Simulation summary

## BiTeOF7 [P2_1]
DFT-HSE06 results
calculated min. direct gap: 4.64 eV
calculated Eg^SOC: 4.22 eV
theoretical density: 3.91 g cm⁻³
formation energy with respect to competing phases: 7 meV atom⁻¹

## ZrBaSe3 [Pnma]
DFT-HSE06 results
calculated min. direct gap: 0.94 eV
calculated Eg^SOC: 0.87 eV

## NiBeF6 [R-3]
DFT-HSE06 results
calculated min. direct gap: 3.71 eV

## ordered In1.5Ga0.5O3 [R3]
DFT-HSE06 results
calculated min. direct gap: 3.08 eV
calculated Eg^SOC: 3.01 eV

## ThCuLuS4 [P4_122]
DFT-HSE06 results
calculated min. direct gap: 1.70 eV
calculated Eg^SOC: 1.69 eV

## MgY2GeO6 [P2_1/c]
DFT-HSE06 results
calculated min. direct gap: 6.72 eV

## Be2GeSiAs4 [I-4]
DFT-HSE06 results
calculated min. direct gap: 1.69 eV

## zircon-type LuVO4 [I41/amd]
DFT-HSE06 results
calculated min. direct gap: 4.48 eV
calculated Eg^SOC: 4.48 eV
measured: band gap = 3.8 eV (single crystal)

## NaTi2(AsO4)3 [R-3c]
DFT-r2SCAN results
calculated min. direct gap: 2.98 eV

## KCuZrTeSe2 [Pnma]
DFT-HSE06 results
calculated min. direct gap: 0.58 eV
calculated Eg^SOC: 0.50 eV

## LiNaSbAsO6 [R3]
DFT-HSE06 results
calculated min. direct gap: 5.19 eV

## In2Mn2O7 [Fd-3m]
r2SCAN+U results
calculated min. direct gap: 2.15 eV

## BiLi3O4 [P4_2/mnm]
DFT-HSE06 results
calculated min. direct gap: 3.02 eV

## TiSnF8 [P21]
r2SCAN+U+rVV10 results
calculated min. direct gap: 4.67 eV

## Sm3Ge6N11 [P4bm]
DFT-r2SCAN results
remark: 4f levels left out
calculated min. direct gap: 3.29 eV

## TaHo3O7 [P1]
DFT-HSE06 results
remark: 4f levels left out
calculated min. direct gap: 5.16 eV

## ordered InAs0.5P0.5 [I-42d]
DFT-HSE06 results
calculated min. direct gap: 0.84 eV
calculated Eg^SOC: 0.76 eV

## alpha-GaLiO2
DFT-HSE06 results
calculated min. direct gap: 6.20 eV
calculated Eg^SOC: 6.00 eV
measured: GaLiO2 (Pna21): band gap = 5.2 eV

## RbTiO4H3 [R-3]
DFT-HSE06 results
calculated min. direct gap: 6.66 eV
calculated Eg^SOC: 6.55 eV
theoretical density: 2.52 g cm⁻³
formation energy with respect to competing phases: 32 meV atom⁻¹

## Be2In3Al2Si2N9 [Pna21]
HSEsol results
calculated min. direct gap: 3.98 eV
calculated Eg^SOC: 3.89 eV
theoretical density: 5.24 g cm⁻³
formation energy with respect to competing phases: 42 meV atom⁻¹

## Na2TeO3 [P-3], spin-unpolarized
DFT-r2SCAN results
calculated min. direct gap: 3.88 eV

## LaYV2O6 [P21/m]
DFT-HSE06 results
calculated min. direct gap: 2.79 eV
calculated Eg^SOC: 2.78 eV

## Co4B6O13 [I-43m]
DFT-HSE06 results
calculated min. direct gap: 4.69 eV
theoretical density: 4.05 g cm⁻³
formation energy with respect to competing phases: -63 meV atom⁻¹

## ordered Mg0.8Zn0.2O [P-1]
DFT-HSE06 results
calculated min. direct gap: 5.70 eV

## Sc2Ta3N7 [C2/m]
DFT-HSE06 results
calculated min. direct gap: 1.66 eV

## CuAlBr4 [Pna21]
DFT-HSE06 results
calculated min. direct gap: 4.07 eV
measured: CuAlBr4 (P-42c): optical gap = 4.39 eV (powder, diffuse reflectance onset)

## NbRbO3 [P4_2/m]
DFT-HSE06 results
calculated min. direct gap: 4.20 eV

## spinel In2MgS4
DFT-HSE06 results
calculated min. direct gap: 2.75 eV
calculated Eg^SOC: 2.73 eV

## BiAlO3 [R-3]
DFT-HSE06 results
calculated min. direct gap: 4.40 eV

## BiY3O6 [P-1]
DFT-r2SCAN results
calculated min. direct gap: 3.66 eV

## PdBa3O4 [Pmmm]
DFT-HSE06 results
calculated min. direct gap: 2.32 eV
calculated Eg^SOC: 1.72 eV

## Na4CuAgBi2 [C2/m]
DFT-HSE06 results
calculated min. direct gap: 1.05 eV
calculated Eg^SOC: 0.64 eV